Formula	Symmetry	Case	Method	Result	experiment
BiSeI	P2_1/m, no. 11	-	PET-OMat-S+D3(BJ) (machine-learned potential)	energy of formation -0.57 eV per atom	BiSeI (Pnma): formation enthalpy -102.4 kJ/mol (powder, 298 K, EMF with an ionic-liquid electrolyte)
TiNbMo2	Fm-3m, no. 225	Vac_Ti^{0} center, 32-atom simulation cell, with respect to the elemental phases	DFT (PBEsol)	defect formation energy 3.77 eV	-
(100) Sr2Pd2Ga surface	Immm, no. 71	slab thickness = 8.6 Å	r²SCAN+rVV10	calculated band gap 0.00 eV	-
(100) PdAg5 surface	Cmmm, no. 65	slab thickness = 6.1 Å	r2SCAN meta-GGA	surface energy 1.14 J/m²	-
La2CuZn4Al3	P-4m2, no. 115	Vac_Zn^{0} center (site 3 of 3), 30-site supercell	SG4	density of states within about 0.4 eV of the Fermi level 0.539 states/eV per atom	-
Ti2Si3	Fmmm	-	HSEsol	density of states within about 0.4 eV of the Fermi level 0.248 states/eV per atom	-
PtNiC6N6	Fm-3m	neutral N vacancy, 28-atom cell	r2SCAN meta-GGA	net spin moment of the cell 4.999 μB; largest spin moment on one atom 1.684 μB	-
(110) Bi2Pd surface	Fm-3m, no. 225	slab thickness = 7.2 Å	r²SCAN+SOC	work function 4.18 eV	-